DFT results

[rVV10] In4P6S18 in P2_1/c, monoclinic: volume = 23 Å³ per atom; vs measured: volume 22.39 Å³/atom (diffraction)
[revPBE+D3] V4AlS8 in F-43m, cubic: volume = 16 Å³ per atom
[r2SCAN+D3] GaHfPd2 in Fm-3m, cubic: volume = 16 Å³ per atom
[BEEF-vdW] dithallium telluride in C2/c, monoclinic: volume = 38 Å³ per atom; vs measured: volume 32.68 Å³/atom (293 K, diffraction)